Calculated properties

crystal, symmetry, system, functional, result, experiment
HfZr2TiSi4, No. 6, "biaxial ε∥ = +1%, (001) plane", PET-OMat-S (machine-learned potential), average volume per atom 17.1 A^3/atom, -
Ni6PbSb, No. 123, -, r2SCAN, density of states within about 0.2 eV of the Fermi energy 0.553 states/eV per atom, -
hcp Ag, P63/mmc, +3% biaxial strain in the (0001) plane, PET-OMat-S (machine-learned potential), average volume per atom 18.4 A^3/atom, unstrained Ag (P63/mmc): volume 17.81 Å³/atom (diffraction)
Nb4TaVC2N4, No. 8, uniaxial strain ∥ [100]: -1%, PBEsol, density of states within about 0.4 eV of the Fermi energy 0.464 states/eV per atom; strain energy 1.670 meV atom⁻¹; axial stress under uniaxial loading (tensile positive) -4.984 GPa, -
HfZr2NbO8, No. 25, -, PBE, average volume per atom 11.3 A^3/atom, -
Ni2V2Ta2O9, No. 165, -, PBE+U, magnetization M 0.00 μB per atom, -
CoPtNi, No. 44, +1.5% axial strain along [100] at fixed cross-section, PBEsol, density of states within about 0.2 eV of the Fermi energy 0.980 states/eV per atom; mean carrier speed at the Fermi energy 3.144 10⁵ m/s; spin polarization around the Fermi energy -62.27 %; maximum local spin moment 1.842 Bohr magnetons; strain energy 3.562 meV atom⁻¹; axial stress under uniaxial loading (tensile positive) 6.311 GPa, -
Al3InN4, No. 139, -, PET-OMAD-S (machine-learned potential), ΔEf -0.82 eV/atom, -